{"formula": "MoSeTe", "sg": "P63mc", "case": "-0.5% biaxial strain in the (0001) plane", "xc": "GW (G₀W₀@PBE)", "computed smallest direct gap [eV]": 1.614}
{"formula": "RbAuSe", "sg": "Cmcm", "case": "+2.4% (100) biaxial strain", "xc": "r²SCAN", "computed smallest direct gap [eV]": 2.315}
{"formula": "cubic potassium antimonide", "case": "under 1.5 GPa", "xc": "GW (G₀W₀@PBE)", "computed smallest direct gap [eV]": 2.080, "experimental value": "K3Sb (cubic, Fm-3m): band gap = 1.4 eV (p-type)"}
{"formula": "SnGeSe2", "sg": "P4mm", "xc": "PBEsol0", "computed smallest direct gap [eV]": 1.356}
{"formula": "Na2BiSbO6", "sg": "R3", "case": "-1% (0001) biaxial strain", "xc": "PBE", "computed smallest direct gap [eV]": 1.721}
{"formula": "InAlO3", "sg": "R3m", "xc": "GW (G₀W₀@PBEsol)", "computed smallest direct gap [eV]": 4.194}
{"formula": "tetragonal barium titanate", "sg": "P4mm", "case": "under 2 GPa", "xc": "HSE06", "computed smallest direct gap [eV]": 3.578, "experimental value": "BaTiO3 (P4mm) at ambient pressure: smallest direct gap = 3.05 eV (298 K, optical absorption)"}
{"formula": "ScLuO3", "sg": "P3m1", "case": "+1.6% (0001) biaxial strain", "xc": "PBE", "computed smallest direct gap [eV]": 3.926}
{"formula": "Li4SrSe2Br2", "sg": "P4/mmm", "xc": "r²SCAN", "computed smallest direct gap [eV]": 3.100}
{"formula": "ordered GaTe0.5Se0.5", "sg": "P63mc", "xc": "rev-vdW-DF2", "computed smallest direct gap [eV]": 0.338, "experimental value": "GaTe0.5Se0.5 (alloy, monoclinic, C2/m): band gap = 1.8 eV (nanostructure, photoluminescence)"}
{"formula": "orthorhombic perovskite potassium niobate", "xc": "PBE0", "computed smallest direct gap [eV]": 4.941}
{"formula": "Li4MgZnSiGeO8", "sg": "Pm", "xc": "HSE06", "computed smallest direct gap [eV]": 5.777}
{"formula": "ordered Ga1.5Al0.5O3", "sg": "R3", "case": "ε_[0001] = -0.75%, uniaxial", "xc": "HSE06@PBE", "computed smallest direct gap [eV]": 5.232, "experimental value": "Ga1.5Al0.5O3 (alloy, monoclinic beta, C2/m): band gap = 5.15 eV (film, XPS energy loss onset)"}
{"formula": "Sc5Ga2N7", "sg": "C2/m", "xc": "r²SCAN", "computed smallest direct gap [eV]": 1.462}
{"formula": "ordered Ga0.5Sc0.5N", "sg": "P3m1", "case": "with the lattice vectors of GaAlN2", "xc": "r²SCAN", "computed smallest direct gap [eV]": 3.624}
{"formula": "hexagonal molybdenum ditelluride", "case": "(0001) in-plane biaxial strain of +2%, no out-of-plane cell relaxation", "xc": "LDA", "computed smallest direct gap [eV]": 0.911, "experimental value": "unstrained MoTe2 (P63/mmc): smallest direct gap = 1.06 eV (spectroscopic ellipsometry)"}